AlGaNAs [P3m1], biaxially strained by -3% in the (0001) plane by PBEsol → strain along the (0001) plane normal 1.831 %
HgCaGeSe3 [P-6] by HSEsol → calculated smallest direct gap 1.922 eV
intermetallic LiZn [Pm-3m] by PBE+D3(BJ) (remark: doubtful: it includes the strain energy of another functional's geometry) → formation enthalpy -0.17 eV atom⁻¹
ordered In0.5Ga0.5S0.25Se0.75 [P3m1], biaxially strained by +1.5% in the (0001) plane by HSE06@PBE → calculated smallest direct gap 0.946 eV
lead aluminum zirconium oxide (PbAl2ZrO6) [I-42m] by LAK → calculated energy gap 2.34 eV
ZrGeO4 [Pmma] by RPBE → hole conductivity effective mass (directional harmonic mean) 2.453 m_0
TaSiC2 [R3m] by PBEsol → near-Fermi-level density of states (DOS, window half-width ≈ 0.2 eV) 0.390 states/eV per atom, ⟨vF⟩ 3.679 10⁵ m/s
ordered AlP0.5As0.5 [Cm] by PBE → formation enthalpy -0.55 eV atom⁻¹
GaB3N2As2 [R3m] by PET-OMat-S (machine-learned potential) → formation enthalpy -0.09 eV atom⁻¹
Pd [Fm-3m] by r2SCAN → atomic volume 14.9 Å3/atom; vs observed: volume = 14.75 Å³/atom (diffraction)
scandium yttrium nitride (Sc4YN5) [R-3m] by PET-MAD-S 1.6 (machine-learned potential) → polycrystalline shear modulus in the Voigt-Reuss-Hill approximation 153.8 GPa, modulus of elasticity (Hill average) 359.4 GPa, single-crystal elastic constant C11 380.4 GPa, single-crystal elastic constant C12 81.23 GPa, single-crystal elastic constant C13 75.68 GPa, single-crystal elastic constant C33 401.2 GPa
SiPb [Fm-3m] by revPBE → electronic density of states at the Fermi level N(EF) 0.619 states/eV per atom, ⟨vF⟩ 13.13 10⁵ m/s
trigonal Te [P3_121], applied [1-100]–[0001] shear of +1.5% by PET-OMAD-S+D3(BJ) (machine-learned potential) (remark: doubtful: it relaxed to a cell whose proportions differ from the given one's by over 8%) → ΔE vs. the undeformed cell 0.538 meV/atom, shearing stress 0.366 GPa
TaWSe4 [P-6m2] by PBE → near-Fermi-level density of states (DOS, window half-width ≈ 0.2 eV) 0.428 states/eV per atom
Ge2SbAsTe5 [P3m1], [1-100] axis strained by -2.4%, remaining dimensions unchanged by LDA (remark: doubtful: the gap is so narrow that the bands may be crossed or inverted) → calculated energy gap 0.09 eV
iron cobalt lead silicide (Fe2Co4PbSi) [R-3m] by LDA → near-Fermi-level density of states (DOS, window half-width ≈ 0.2 eV) 0.683 states/eV per atom, spin polarization near EF -23.87 %, largest on-site spin moment 2.612 μ_B